Hf2VGe2 (P4/mbm) by SG4 → average volume per atom 17 Å3/atom
Ni-Ag-Au-In compound NiAgAu2In2 (#156) by HSEsol → average volume per atom 17 Å3/atom
Mn-Zn-Ga compound Mn2ZnGa (#139) by DFT-PBEsol → average volume per atom 13 Å3/atom
eta-AuSn4 (#68), +1% axial strain in the [010] direction by DFT (LDA) → average volume per atom 25 Å3/atom; vs observed: unstrained AuSn4 (Aea2): volume = 24.84 Å³/atom (diffraction)
chalcopyrite silver aluminum selenide (#122) by DFT (LDA) → average volume per atom 23 Å3/atom; vs observed: volume = 23.83 Å³/atom (diffraction)
MAX-phase Ta2GaC by SOGGA → average volume per atom 14 Å3/atom
S1 Sb1 (#164) by rVV10 → average volume per atom 26 Å3/atom
V-Mn-Ni compound VMnNi2 (#139) by DFT-PBEsol (remark: doubtful) → average volume per atom 11 Å3/atom
beta-manganese monoboride, parallel spin alignment by DFT-PBEsol → average volume per atom 8 Å3/atom; vs observed: MnB (Pnma): volume = 8.59 Å³/atom (300 K, diffraction)
C1 Ge3 Nb2 Si2 (#35) by PET-MAD-S 1.6 (machine-learned potential) → average volume per atom 17 Å3/atom
Hf3Zr3PtSb2 (hafnium zirconium platinum antimonide) (#189), +0.5% equibiaxial strain in (11-20) by PET-OMat-S (machine-learned potential) → average volume per atom 22 Å3/atom
Hf-Sn compound Hf3Sn (#221) by DFT-HSE06 → average volume per atom 22 Å3/atom
InGa6As7 (indium gallium arsenide) (#160) by DFT-PBEsol → average volume per atom 23 Å3/atom
Sr2Pd3ZnGe4 (P-4m2) by DFT-r2SCAN → average volume per atom 20 Å3/atom
ZnBi2O6 (C2) by DFT-PBEsol → average volume per atom 13 Å3/atom
Sc2CuAgO4 (P-6m2) by DFT-r2SCAN → average volume per atom 13 Å3/atom
Cu6GaSb (copper gallium antimonide) (#25), under an applied pressure of 10 GPa by DFT-r2SCAN → average volume per atom 12 Å3/atom
W-Re-Al compound WRe4Al (#216) by vdW-DF-cx → average volume per atom 16 Å3/atom
Zr6AlCrO2 (zirconium aluminum chromium oxide) (#38), under an applied pressure of 4 GPa by PET-MAD-S 1.6 (machine-learned potential) → average volume per atom 16 Å3/atom
Zr-In-Ga compound Zr3In2Ga (#123), -2.25% axial strain in the [100] direction by GAM → average volume per atom 21 Å3/atom
ordered Cd0.25Hg0.75S (#160), +2.4% axial strain in the [1-100] direction by DFT-r2SCAN → average volume per atom 26 Å3/atom
Zr3Ti3Sn2Si (zirconium titanium tin silicide) (#189) by DFT-r2SCAN → average volume per atom 20 Å3/atom
TiCo6Ge6 (titanium cobalt germanide) (#191), -1% axial strain in the [11-20] direction by DFT-r2SCAN → average volume per atom 13 Å3/atom
Al3 As6 Ga4 N1 (#160) by DFT-r2SCAN → average volume per atom 21 Å3/atom
Mo3Pt5 (Cmmm) by SevenNet-0 (machine-learned potential) → average volume per atom 16 Å3/atom
Nb2MoAs6 (niobium molybdenum arsenide) (#21) by DFT-r2SCAN → average volume per atom 17 Å3/atom
YSH (P-6m2) by DFT-PBEsol → average volume per atom 15 Å3/atom
MoTi2C (molybdenum titanium carbide) (#63) by SG4 → average volume per atom 13 Å3/atom
Y2BiO2 (yttrium bismuth oxide) (#139), +3.6% axial strain in the [100] direction by DFT (LDA) → average volume per atom 19 Å3/atom
Ni3CoInBi (P-6m2) by DFT (LDA) → average volume per atom 14 Å3/atom
Pt-Cd-Al compound Pt4Cd3Al (#139) by MACE-MPA-0 (machine-learned potential) → average volume per atom 17 Å3/atom
As5 Ga1 Se6 Te3 (#156) by r2SCAN+D3(BJ) → average volume per atom 24 Å3/atom